[DFT-LDA] ZrTiSi2 (P21/m), (010) surface, 3.7 Å film: near-Fermi-level density of states (DOS, window half-width ≈ 0.2 eV) = 0.740 states/eV per atom
[DFT (PBEsol)] WIrO4 (Cmmm), (100) surface, 6.5 Å film: work function = 5.70 eV
[PBEsol+D3] Cd2PCl (P3m1), sheet, 1 layer (remark: doubtful: so small a gap may close between the k-points): calculated bandgap energy = 0.04 eV
[DFT (PBEsol)] orthorhombic HfMo2TiO8 (Pmmm): near-Fermi-level density of states (DOS, window half-width ≈ 0.4 eV) = 0.444 states/eV per atom, spin polarization P close to the Fermi level = 75.23 %, highest spin magnetic moment among all atomic sites = 1.524 μ_B
[DFT-LDA] orthorhombic ordered GeTe0.5Se0.5 (Pmc2_1), nanosheet, 3L: calculated minimum direct energy gap = 0.439 eV
[vdW-DF-C09] tetragonal ruthenium dioxide (RuO2) (P4_2/mnm) (remark: doubtful: it includes the strain energy of another functional's geometry): formation energy = -1.28 eV atom⁻¹; vs measured: formation enthalpy = -305.1 kJ/mol, or -1.054 eV/atom (298 K, Kubaschewski thermochemical tables)
[r2SCAN meta-GGA] hexagonal Ba2H3NO6 (P-62m): lattice parameter a = 6.933 Å, lattice parameter c = 3.801 Å; vs measured: a = 6.907, c = 3.803 Å (single crystal, single-crystal X-ray diffraction)
[DFT-LDA] tetragonal Fe3Co2Pt (P4/mmm), (110) face, 5.9-Å-thick slab: near-Fermi-level density of states (DOS, window half-width ≈ 0.2 eV) = 0.939 states/eV per atom, spin polarization P close to the Fermi level = -65.24 %, highest spin magnetic moment among all atomic sites = 3.045 μ_B
[HSEsol] HfTiO4 (P21/m), (010) surface, 3.8 Å film: ionization potential = 8.77 eV
[HSE06 hybrid DFT] tetragonal BaSrS3 (I4_1md) (remark: doubtful: it includes the strain energy of another functional's geometry): formation energy referenced to the I41md phases of Ba2S3 and Sr2S3 = 20.20 meV atom⁻¹
[PW91] rock-salt scandium nitride: near-Fermi-level density of states (DOS, window half-width ≈ 0.2 eV) = 0.024 states/eV per atom
[PBE+U] orthorhombic TiVO4 (Pmn2_1), (100) face, 3.7-Å-thick slab: highest spin magnetic moment among all atomic sites = 0.845 μ_B
[DFT (PBEsol)] monoclinic ordered GeS0.5Te0.5 (Cm), neutral Te self-interstitial, simulation box of 36 atoms: calculated energy gap between occupied and unoccupied states = 0.000 eV
[HSEsol] trigonal ordered Cd0.25Zn0.75O (P3m1), (11-20) face, 4.9-Å-thick slab: CBM depth below vacuum = 4.20 eV
[DFT (PBE)] cubic Ba2ZrTiO6 (Fm-3m), Ta replacing Ti, site fraction 1/4: calculated width of the largest electronic gap close to EF = 2.452 eV, calculated energy gap between occupied and unoccupied states = 0.000 eV; vs measured: undoped Ba2ZrTiO6 (alloy, Pm-3m): band gap = 3.3 eV (diffuse reflectance)
[DFT (PBEsol)] tetragonal KCdSb (P4/nmm), neutral K vacancy, relative to the pure elements, supercell of 24 atoms: E_f = 1.58 eV
[rev-vdW-DF2] SnGeSeTe (Pm), sheet, 2 layers (remark: doubtful): ionization potential = 4.97 eV
[DFT (PBEsol)] ZrMoP (P-62m): formation energy = -1.09 eV atom⁻¹
[PBE+D3(BJ)] monoclinic Hf2ZrTiS8 (P2/m), nanosheet, thickness 1 layer: CBM depth below vacuum = 5.56 eV
[DFT-LDA] trigonal CoNi2Fe3 (P3m1): near-Fermi-level density of states (DOS, window half-width ≈ 0.4 eV) = 0.991 states/eV per atom, spin polarization P close to the Fermi level = -40.56 %, highest spin magnetic moment among all atomic sites = 2.526 μ_B
[DFT (PBEsol)] trigonal PtCu5 (P-3m1), (10-10) face, 9.1-Å-thick slab: average distance from each atom to its closest neighbor = 2.477 Å, vertical distance between the film's topmost and bottommost nuclei = 7.901 Å, smallest interatomic separation = 2.432 Å
[HSE06 hybrid DFT] zinc-blende SiGe (F-43m): calculated bandgap energy = 1.11 eV; vs measured: Si0.5Ge0.5 (alloy, amorphous): optical gap = 1.43 eV (film, hydrogenated a-Si,Ge:H, about 50 at.% Ge, magnetron sputtered, Tauc plot)
[DFT (PBE)] tetragonal TiTaRu2 (P4/mmm), neutral Ru antisite on the Ta site, relative to the pure elements, supercell of 32 atoms (remark: doubtful: it includes the strain energy of another functional's geometry): E_f = 0.12 eV
[r²SCAN+SOC] In3Ga2AlP6 (P1), Cd substituting for In (site 1 of 2), 1 in 9 (remark: doubtful: it includes the strain energy of another functional's geometry): ΔE_sub = 1.25 eV
[PET-OMat-S+D3(BJ) (machine-learned potential)] ZrTe5 (Cmcm), sheet, 1 layer: cleaving energy = 0.34 J m⁻²
[DFT (PBE)] orthorhombic In2AlN3 (Cmc2_1), (100) face, 10.3-Å-thick slab: CBM depth below vacuum = 4.37 eV
[r²SCAN+rVV10] tetragonal Ti3CN2 (I4/mmm), (001) face, 6.4-Å-thick slab (remark: doubtful: it includes the strain energy of another functional's geometry): γ_surf = 1.64 J m⁻²
[DFT (PBE)] orthorhombic TiPtSi2 (Pmn2_1), (100) face, 4.0-Å-thick slab: near-Fermi-level density of states (DOS, window half-width ≈ 0.2 eV) = 0.574 states/eV per atom
[HSE06@PBE] K3SbO4 (P2/c), Na substituting for K (site 2 of 3), 1 in 12: calculated width of the largest electronic gap close to EF = 3.726 eV, calculated energy gap between occupied and unoccupied states = 3.726 eV
[DFT (PBE)] monoclinic TaTiW2 (P2/m): near-Fermi-level density of states (DOS, window half-width ≈ 0.4 eV) = 1.067 states/eV per atom
[MACE-MPA-0 (machine-learned potential)] monoclinic ZrTa3C4 (P2_1/m), (010) face, 6.4-Å-thick slab: γ_surf = 2.86 J m⁻²
[DFT (PBEsol)] hexagonal ZrWC2 (P-6m2), (11-20) face, 9.1-Å-thick slab: average distance from each atom to its closest neighbor = 2.125 Å, vertical distance between the film's topmost and bottommost nuclei = 7.915 Å, smallest interatomic separation = 1.983 Å